Computed values

When Sn$_{2}$Be$_{2}$AsP$_{3}$ (C2, No. 5) (temperature: 300) is calculated with Boltzmann equation in PET-MAD, on a structure that the potential relaxed and DFT didn't, the MLIP-BTE ⟨κ$_{lat}$⟩ at room temperature is 25.45 W/m·K, the highest principal lattice thermal conductivity at room temperature from the Peierls–Boltzmann equation with a machine-learned force field is 25.87 W/m·K, the lowest principal lattice thermal conductivity (LTC) at room temperature from a phonon BTE calculation with a machine learning potential (MLP) is 25.18 W/m·K, the anisotropy factor κ$_{lat}$(max)/κ$_{lat}$(min) at room temperature from the BTE with MLIP force constants is 1.03, the average isotopically pure lattice thermal conductivity at room temperature (BTE, machine-learning potential) is 27.82 W/m·K and the MLIP-BTE average phonon linewidth normalized by frequency at room temperature is 0.40 %.
When V2Si2O7 (P-1) (temperature: 300) is calculated with Boltzmann equation in PET-OMat, on a structure that the potential relaxed and DFT didn't (remark: without scattering by spins), the MLIP-BTE ⟨κ$_{lat}$⟩ at room temperature is 8.03 W/m·K, the highest principal lattice thermal conductivity at room temperature from the Peierls–Boltzmann equation with a machine-learned force field is 9.47 W/m·K, the lowest principal lattice thermal conductivity (LTC) at room temperature from a phonon BTE calculation with a machine learning potential (MLP) is 7.16 W/m·K, the anisotropy factor κ$_{lat}$(max)/κ$_{lat}$(min) at room temperature from the BTE with MLIP force constants is 1.32, the average isotopically pure lattice thermal conductivity at room temperature (BTE, machine-learning potential) is 8.04 W/m·K and the κ$_{L}$ along a at room temperature (MLIP, BTE) is 7.64 W/m·K.
When SrSiO$_{3}$ (C2/c, No. 15) (temperature: 300) is calculated with Boltzmann equation in PET-MAD, on a structure that the potential relaxed and DFT didn't, the MLIP-BTE ⟨κ$_{lat}$⟩ at room temperature is 2.53 W/m·K, the highest principal lattice thermal conductivity at room temperature from the Peierls–Boltzmann equation with a machine-learned force field is 2.77 W/m·K, the lowest principal lattice thermal conductivity (LTC) at room temperature from a phonon BTE calculation with a machine learning potential (MLP) is 2.41 W/m·K, the anisotropy factor κ$_{lat}$(max)/κ$_{lat}$(min) at room temperature from the BTE with MLIP force constants is 1.15, the average isotopically pure lattice thermal conductivity at room temperature (BTE, machine-learning potential) is 2.54 W/m·K and the MLIP-BTE average phonon linewidth normalized by frequency at room temperature is 2.24 %.
We ran Boltzmann equation in PET-MAD, on a structure that the potential relaxed and DFT didn't on SnCdCu$_{2}$SeS$_{3}$ (Cm, No. 8) (temperature: 300) and found that its MLIP-BTE ⟨κ$_{lat}$⟩ at room temperature is 4.22 W/m·K, its highest principal lattice thermal conductivity at room temperature from the Peierls–Boltzmann equation with a machine-learned force field is 4.67 W/m·K, its lowest principal lattice thermal conductivity (LTC) at room temperature from a phonon BTE calculation with a machine learning potential (MLP) is 3.99 W/m·K, its anisotropy factor κ$_{lat}$(max)/κ$_{lat}$(min) at room temperature from the BTE with MLIP force constants is 1.17, its average isotopically pure lattice thermal conductivity at room temperature (BTE, machine-learning potential) is 4.25 W/m·K and its MLIP-BTE average phonon linewidth normalized by frequency at room temperature is 3.30 %.
We ran Boltzmann equation in PET-MAD, on a structure that the potential relaxed and DFT didn't on Suzuki-type MgNa$_{6}$Cl$_{8}$ (temperature: 300) and found that its MLIP-BTE ⟨κ$_{lat}$⟩ at room temperature is 1.41 W/m·K, its highest principal lattice thermal conductivity at room temperature from the Peierls–Boltzmann equation with a machine-learned force field is 1.41 W/m·K, its lowest principal lattice thermal conductivity (LTC) at room temperature from a phonon BTE calculation with a machine learning potential (MLP) is 1.41 W/m·K, its anisotropy factor κ$_{lat}$(max)/κ$_{lat}$(min) at room temperature from the BTE with MLIP force constants is 1.00, its average isotopically pure lattice thermal conductivity at room temperature (BTE, machine-learning potential) is 1.42 W/m·K and its MLIP-BTE average phonon linewidth normalized by frequency at room temperature is 5.21 %.
When CdInPS (Cm) (temperature: 300) is calculated with Boltzmann equation in PET-MAD, on a structure that the potential relaxed and DFT didn't, the MLIP-BTE ⟨κ$_{lat}$⟩ at room temperature is 9.38 W/m·K, the highest principal lattice thermal conductivity at room temperature from the Peierls–Boltzmann equation with a machine-learned force field is 10.58 W/m·K, the lowest principal lattice thermal conductivity (LTC) at room temperature from a phonon BTE calculation with a machine learning potential (MLP) is 7.88 W/m·K, the anisotropy factor κ$_{lat}$(max)/κ$_{lat}$(min) at room temperature from the BTE with MLIP force constants is 1.34, the average isotopically pure lattice thermal conductivity at room temperature (BTE, machine-learning potential) is 9.58 W/m·K and the MLIP-BTE average phonon linewidth normalized by frequency at room temperature is 0.91 %.
We ran Boltzmann equation in PET-MAD, on a structure that the potential relaxed and DFT didn't on CdHgTe$_{2}$ (R3m, No. 160) (temperature: 300) and found that its MLIP-BTE ⟨κ$_{lat}$⟩ at room temperature is 1.47 W/m·K, its highest principal lattice thermal conductivity at room temperature from the Peierls–Boltzmann equation with a machine-learned force field is 1.48 W/m·K, its lowest principal lattice thermal conductivity (LTC) at room temperature from a phonon BTE calculation with a machine learning potential (MLP) is 1.46 W/m·K, its anisotropy factor κ$_{lat}$(max)/κ$_{lat}$(min) at room temperature from the BTE with MLIP force constants is 1.02, its average isotopically pure lattice thermal conductivity at room temperature (BTE, machine-learning potential) is 1.48 W/m·K and its MLIP-BTE average phonon linewidth normalized by frequency at room temperature is 4.81 %.
When VSnO$_{4}$ (I4$_{1}$md, No. 109) (temperature: 300) is calculated with Boltzmann equation in PET-OMat, on a structure that the potential relaxed and DFT didn't (remark: without scattering by spins), the MLIP-BTE ⟨κ$_{lat}$⟩ at room temperature is 9.00 W/m·K, the highest principal lattice thermal conductivity at room temperature from the Peierls–Boltzmann equation with a machine-learned force field is 10.83 W/m·K, the lowest principal lattice thermal conductivity (LTC) at room temperature from a phonon BTE calculation with a machine learning potential (MLP) is 8.09 W/m·K, the anisotropy factor κ$_{lat}$(max)/κ$_{lat}$(min) at room temperature from the BTE with MLIP force constants is 1.34, the average isotopically pure lattice thermal conductivity at room temperature (BTE, machine-learning potential) is 9.09 W/m·K and the κ$_{L}$ along a at room temperature (MLIP, BTE) is 8.09 W/m·K.
We ran Boltzmann equation in PET-OMat, on a structure that the potential relaxed and DFT didn't on rhombohedral FeCuO$_{2}$ (temperature: 300) (remark: without scattering by spins) and found that its MLIP-BTE ⟨κ$_{lat}$⟩ at room temperature is 17.04 W/m·K, its highest principal lattice thermal conductivity at room temperature from the Peierls–Boltzmann equation with a machine-learned force field is 26.83 W/m·K, its lowest principal lattice thermal conductivity (LTC) at room temperature from a phonon BTE calculation with a machine learning potential (MLP) is 12.15 W/m·K, its anisotropy factor κ$_{lat}$(max)/κ$_{lat}$(min) at room temperature from the BTE with MLIP force constants is 2.21, its average isotopically pure lattice thermal conductivity at room temperature (BTE, machine-learning potential) is 17.22 W/m·K and its κ$_{L}$ along a at room temperature (MLIP, BTE) is 12.15 W/m·K. Experiment gives it a thermal conductivity of 8.6 W/(m K) (301 K) and a thermal conductivity of 6 W/(m K) (304 K).
We ran Boltzmann equation in PET-OMat, on a structure that the potential relaxed and DFT didn't on ZnBaGe$_{3}$O$_{8}$ (R$\bar{3}$m, No. 166) (temperature: 300) and found that its MLIP-BTE ⟨κ$_{lat}$⟩ at room temperature is 3.51 W/m·K, its highest principal lattice thermal conductivity at room temperature from the Peierls–Boltzmann equation with a machine-learned force field is 4.11 W/m·K, its lowest principal lattice thermal conductivity (LTC) at room temperature from a phonon BTE calculation with a machine learning potential (MLP) is 2.32 W/m·K, its anisotropy factor κ$_{lat}$(max)/κ$_{lat}$(min) at room temperature from the BTE with MLIP force constants is 1.78, its average isotopically pure lattice thermal conductivity at room temperature (BTE, machine-learning potential) is 3.57 W/m·K and its MLIP-BTE average phonon linewidth normalized by frequency at room temperature is 3.13 %.
We ran Boltzmann equation in PET-MAD, on a structure that the potential relaxed and DFT didn't on CdTe (F-43m) (temperature: 300) and found that its MLIP-BTE ⟨κ$_{lat}$⟩ at room temperature is 5.61 W/m·K, its highest principal lattice thermal conductivity at room temperature from the Peierls–Boltzmann equation with a machine-learned force field is 5.61 W/m·K, its lowest principal lattice thermal conductivity (LTC) at room temperature from a phonon BTE calculation with a machine learning potential (MLP) is 5.61 W/m·K, its anisotropy factor κ$_{lat}$(max)/κ$_{lat}$(min) at room temperature from the BTE with MLIP force constants is 1.00, its average isotopically pure lattice thermal conductivity at room temperature (BTE, machine-learning potential) is 5.74 W/m·K and its MLIP-BTE average phonon linewidth normalized by frequency at room temperature is 3.20 %. Measurements on CdTe (F-43m) find a thermal conductivity of 0.06 W/(cm K) (300 K).
When BaZrSi3O9 (P-6c2) (temperature: 300) is calculated with Boltzmann equation in PET-MAD, on a structure that the potential relaxed and DFT didn't, the MLIP-BTE ⟨κ$_{lat}$⟩ at room temperature is 1.90 W/m·K, the average isotopically pure lattice thermal conductivity at room temperature (BTE, machine-learning potential) is 1.95 W/m·K, the MLIP-BTE average phonon linewidth normalized by frequency at room temperature is 2.40 %, the relative coherence contribution to the lattice thermal conductivity at room temperature (BTE, machine-learned potential) is 21.00 %, the proportion of heat-carrying phonon scattering due to 4-phonon interactions at room temperature (Peierls-Boltzmann equation, machine-learning force field) is 8.0 % and the MFP below which phonons contribute 50% of κ$_{lat}$ at room temperature (ML potential, BTE) is 6.6 nm.
When ZrSiO$_{4}$ (I4$_{1}$/amd, No. 141) (temperature: 300) is calculated with Boltzmann equation in PET-MAD, on a structure that the potential relaxed and DFT didn't, the MLIP-BTE ⟨κ$_{lat}$⟩ at room temperature is 23.40 W/m·K, the highest principal lattice thermal conductivity at room temperature from the Peierls–Boltzmann equation with a machine-learned force field is 29.78 W/m·K, the lowest principal lattice thermal conductivity (LTC) at room temperature from a phonon BTE calculation with a machine learning potential (MLP) is 20.22 W/m·K, the anisotropy factor κ$_{lat}$(max)/κ$_{lat}$(min) at room temperature from the BTE with MLIP force constants is 1.47, the average isotopically pure lattice thermal conductivity at room temperature (BTE, machine-learning potential) is 23.96 W/m·K and the MLIP-BTE average phonon linewidth normalized by frequency at room temperature is 0.79 %. When it is measured, the thermal conductivity is 5.02 W/(m K) (zircon, ceramic, 298 K).
When ZnGeN$_{2}$ (I$\bar{4}$2d, No. 122) (temperature: 300) is calculated with Boltzmann equation in PET-MAD, on a structure that the potential relaxed and DFT didn't, the MLIP-BTE ⟨κ$_{lat}$⟩ at room temperature is 64.36 W/m·K, the highest principal lattice thermal conductivity at room temperature from the Peierls–Boltzmann equation with a machine-learned force field is 67.41 W/m·K, the lowest principal lattice thermal conductivity (LTC) at room temperature from a phonon BTE calculation with a machine learning potential (MLP) is 62.84 W/m·K, the anisotropy factor κ$_{lat}$(max)/κ$_{lat}$(min) at room temperature from the BTE with MLIP force constants is 1.07, the average isotopically pure lattice thermal conductivity at room temperature (BTE, machine-learning potential) is 70.99 W/m·K and the MLIP-BTE average phonon linewidth normalized by frequency at room temperature is 0.62 %.
We ran Boltzmann equation in PET-MAD, on a structure that the potential relaxed and DFT didn't on ZnCa$_{4}$O$_{5}$ (R$\bar{3}$m, No. 166) (temperature: 300) and found that its MLIP-BTE ⟨κ$_{lat}$⟩ at room temperature is 2.73 W/m·K, its highest principal lattice thermal conductivity at room temperature from the Peierls–Boltzmann equation with a machine-learned force field is 3.29 W/m·K, its lowest principal lattice thermal conductivity (LTC) at room temperature from a phonon BTE calculation with a machine learning potential (MLP) is 1.60 W/m·K, its anisotropy factor κ$_{lat}$(max)/κ$_{lat}$(min) at room temperature from the BTE with MLIP force constants is 2.06, its average isotopically pure lattice thermal conductivity at room temperature (BTE, machine-learning potential) is 2.75 W/m·K and its MLIP-BTE average phonon linewidth normalized by frequency at room temperature is 7.80 %.
When LaP (Fm-3m) (temperature: 300) is calculated with Boltzmann equation in PET-MAD, on a structure that the potential relaxed and DFT didn't, the MLIP-BTE ⟨κ$_{lat}$⟩ at room temperature is 12.56 W/m·K, the highest principal lattice thermal conductivity at room temperature from the Peierls–Boltzmann equation with a machine-learned force field is 12.56 W/m·K, the lowest principal lattice thermal conductivity (LTC) at room temperature from a phonon BTE calculation with a machine learning potential (MLP) is 12.56 W/m·K, the anisotropy factor κ$_{lat}$(max)/κ$_{lat}$(min) at room temperature from the BTE with MLIP force constants is 1.00, the average isotopically pure lattice thermal conductivity at room temperature (BTE, machine-learning potential) is 12.56 W/m·K and the MLIP-BTE average phonon linewidth normalized by frequency at room temperature is 0.95 %.
We ran Boltzmann equation in PET-OMat, on a structure that the potential relaxed and DFT didn't on La1 Rb1 S2 (#166) (temperature: 300) and found that its MLIP-BTE ⟨κ$_{lat}$⟩ at room temperature is 2.60 W/m·K, its highest principal lattice thermal conductivity at room temperature from the Peierls–Boltzmann equation with a machine-learned force field is 3.10 W/m·K, its lowest principal lattice thermal conductivity (LTC) at room temperature from a phonon BTE calculation with a machine learning potential (MLP) is 1.60 W/m·K, its anisotropy factor κ$_{lat}$(max)/κ$_{lat}$(min) at room temperature from the BTE with MLIP force constants is 1.94, its average isotopically pure lattice thermal conductivity at room temperature (BTE, machine-learning potential) is 2.61 W/m·K and its MLIP-BTE average phonon linewidth normalized by frequency at room temperature is 2.58 %.
We ran Boltzmann equation in PET-MAD, on a structure that the potential relaxed and DFT didn't on Y2TiO5 (Pnma) (temperature: 300) and found that its MLIP-BTE ⟨κ$_{lat}$⟩ at room temperature is 5.03 W/m·K, its highest principal lattice thermal conductivity at room temperature from the Peierls–Boltzmann equation with a machine-learned force field is 6.06 W/m·K, its lowest principal lattice thermal conductivity (LTC) at room temperature from a phonon BTE calculation with a machine learning potential (MLP) is 4.45 W/m·K, its anisotropy factor κ$_{lat}$(max)/κ$_{lat}$(min) at room temperature from the BTE with MLIP force constants is 1.36, its average isotopically pure lattice thermal conductivity at room temperature (BTE, machine-learning potential) is 5.04 W/m·K and its MLIP-BTE average phonon linewidth normalized by frequency at room temperature is 2.18 %.
When ZnSiAs$_{2}$ (I$\bar{4}$2d, No. 122) (temperature: 300) is calculated with Boltzmann equation in PET-MAD, on a structure that the potential relaxed and DFT didn't, the MLIP-BTE ⟨κ$_{lat}$⟩ at room temperature is 24.47 W/m·K, the highest principal lattice thermal conductivity at room temperature from the Peierls–Boltzmann equation with a machine-learned force field is 25.20 W/m·K, the lowest principal lattice thermal conductivity (LTC) at room temperature from a phonon BTE calculation with a machine learning potential (MLP) is 23.02 W/m·K, the anisotropy factor κ$_{lat}$(max)/κ$_{lat}$(min) at room temperature from the BTE with MLIP force constants is 1.09, the average isotopically pure lattice thermal conductivity at room temperature (BTE, machine-learning potential) is 25.49 W/m·K and the MLIP-BTE average phonon linewidth normalized by frequency at room temperature is 0.47 %. When it is measured, the thermal conductivity is 0.14 W/(cm K) (300 K).
When ZnSnAsP (I212121) (temperature: 300) is calculated with Boltzmann equation in PET-MAD, on a structure that the potential relaxed and DFT didn't, the MLIP-BTE ⟨κ$_{lat}$⟩ at room temperature is 21.81 W/m·K, the highest principal lattice thermal conductivity at room temperature from the Peierls–Boltzmann equation with a machine-learned force field is 22.66 W/m·K, the lowest principal lattice thermal conductivity (LTC) at room temperature from a phonon BTE calculation with a machine learning potential (MLP) is 20.63 W/m·K, the anisotropy factor κ$_{lat}$(max)/κ$_{lat}$(min) at room temperature from the BTE with MLIP force constants is 1.10, the average isotopically pure lattice thermal conductivity at room temperature (BTE, machine-learning potential) is 22.62 W/m·K and the MLIP-BTE average phonon linewidth normalized by frequency at room temperature is 0.80 %. In the lab, ZnSnAsP (alloy, I-42d) shows a thermal conductivity of 2.3 W/(m K) (300 K, flash thermal diffusivity).
We ran Boltzmann equation in PET-MAD, on a structure that the potential relaxed and DFT didn't on AlGeTe$_{3}$ (P$\bar{3}$1m, No. 162) (temperature: 300) and found that its MLIP-BTE ⟨κ$_{lat}$⟩ at room temperature is 3.77 W/m·K, its highest principal lattice thermal conductivity at room temperature from the Peierls–Boltzmann equation with a machine-learned force field is 5.34 W/m·K, its lowest principal lattice thermal conductivity (LTC) at room temperature from a phonon BTE calculation with a machine learning potential (MLP) is 0.624 W/m·K, its anisotropy factor κ$_{lat}$(max)/κ$_{lat}$(min) at room temperature from the BTE with MLIP force constants is 8.56, its average isotopically pure lattice thermal conductivity at room temperature (BTE, machine-learning potential) is 3.83 W/m·K and its MLIP-BTE average phonon linewidth normalized by frequency at room temperature is 2.98 %.
When MgO (Fm$\bar{3}$m, No. 225) (temperature: 300) is calculated with Boltzmann equation in PET-OMat, on a structure that the potential relaxed and DFT didn't, the MLIP-BTE ⟨κ$_{lat}$⟩ at room temperature is 44.60 W/m·K, the highest principal lattice thermal conductivity at room temperature from the Peierls–Boltzmann equation with a machine-learned force field is 44.60 W/m·K, the lowest principal lattice thermal conductivity (LTC) at room temperature from a phonon BTE calculation with a machine learning potential (MLP) is 44.60 W/m·K, the anisotropy factor κ$_{lat}$(max)/κ$_{lat}$(min) at room temperature from the BTE with MLIP force constants is 1.00, the average isotopically pure lattice thermal conductivity at room temperature (BTE, machine-learning potential) is 49.27 W/m·K and the MLIP-BTE average phonon linewidth normalized by frequency at room temperature is 0.94 %. Experimentally, it has a thermal conductivity of 37 W/(m K) (magnesia, 298 K).
We ran Boltzmann equation in PET-MAD, on a structure that the potential relaxed and DFT didn't on MgSb2Te4 (R-3m) (temperature: 300, grain: 20) and found that its MLIP-BTE ⟨κ$_{lat}$⟩ at room temperature is 1.29 W/m·K, its highest principal lattice thermal conductivity at room temperature from the Peierls–Boltzmann equation with a machine-learned force field is 1.68 W/m·K, its lowest principal lattice thermal conductivity (LTC) at room temperature from a phonon BTE calculation with a machine learning potential (MLP) is 0.52 W/m·K, its anisotropy factor κ$_{lat}$(max)/κ$_{lat}$(min) at room temperature from the BTE with MLIP force constants is 3.20, its average isotopically pure lattice thermal conductivity at room temperature (BTE, machine-learning potential) is 1.30 W/m·K and its MLIP-BTE average phonon linewidth normalized by frequency at room temperature is 5.18 %.
We ran Boltzmann equation in PET-MAD, on a structure that the potential relaxed and DFT didn't on AlSiTe (R-3m) (temperature: 300) and found that its MLIP-BTE ⟨κ$_{lat}$⟩ at room temperature is 25.49 W/m·K, its highest principal lattice thermal conductivity at room temperature from the Peierls–Boltzmann equation with a machine-learned force field is 36.83 W/m·K, its lowest principal lattice thermal conductivity (LTC) at room temperature from a phonon BTE calculation with a machine learning potential (MLP) is 2.82 W/m·K, its anisotropy factor κ$_{lat}$(max)/κ$_{lat}$(min) at room temperature from the BTE with MLIP force constants is 13.08, its average isotopically pure lattice thermal conductivity at room temperature (BTE, machine-learning potential) is 28.84 W/m·K and its MLIP-BTE average phonon linewidth normalized by frequency at room temperature is 0.50 %.
We ran Boltzmann equation in PET-MAD, on a structure that the potential relaxed and DFT didn't on GaPSe$_{2}$S$_{2}$ (P2$_{1}$/c, No. 14) (temperature: 300) and found that its MLIP-BTE ⟨κ$_{lat}$⟩ at room temperature is 1.52 W/m·K, its highest principal lattice thermal conductivity at room temperature from the Peierls–Boltzmann equation with a machine-learned force field is 3.10 W/m·K, its lowest principal lattice thermal conductivity (LTC) at room temperature from a phonon BTE calculation with a machine learning potential (MLP) is 0.39 W/m·K, its anisotropy factor κ$_{lat}$(max)/κ$_{lat}$(min) at room temperature from the BTE with MLIP force constants is 8.00, its average isotopically pure lattice thermal conductivity at room temperature (BTE, machine-learning potential) is 1.54 W/m·K and its MLIP-BTE average phonon linewidth normalized by frequency at room temperature is 1.67 %.
When GePN$_{3}$ (P2$_{1}$, No. 4) (temperature: 300) is calculated with Boltzmann equation in PET-MAD, on a structure that the potential relaxed and DFT didn't, the MLIP-BTE ⟨κ$_{lat}$⟩ at room temperature is 48.57 W/m·K, the highest principal lattice thermal conductivity at room temperature from the Peierls–Boltzmann equation with a machine-learned force field is 54.40 W/m·K, the lowest principal lattice thermal conductivity (LTC) at room temperature from a phonon BTE calculation with a machine learning potential (MLP) is 39.02 W/m·K, the anisotropy factor κ$_{lat}$(max)/κ$_{lat}$(min) at room temperature from the BTE with MLIP force constants is 1.39, the average isotopically pure lattice thermal conductivity at room temperature (BTE, machine-learning potential) is 51.11 W/m·K and the MLIP-BTE average phonon linewidth normalized by frequency at room temperature is 0.54 %.
We ran Boltzmann equation in PET-MAD, on a structure that the potential relaxed and DFT didn't on Ga$_{2}$SiSe (I$\bar{4}$2d, No. 122) (temperature: 300, grain: 20) and found that its MLIP-BTE ⟨κ$_{lat}$⟩ at room temperature is 10.33 W/m·K, its highest principal lattice thermal conductivity at room temperature from the Peierls–Boltzmann equation with a machine-learned force field is 10.72 W/m·K, its lowest principal lattice thermal conductivity (LTC) at room temperature from a phonon BTE calculation with a machine learning potential (MLP) is 9.55 W/m·K, its anisotropy factor κ$_{lat}$(max)/κ$_{lat}$(min) at room temperature from the BTE with MLIP force constants is 1.12, its average isotopically pure lattice thermal conductivity at room temperature (BTE, machine-learning potential) is 10.53 W/m·K and its MLIP-BTE average phonon linewidth normalized by frequency at room temperature is 0.90 %.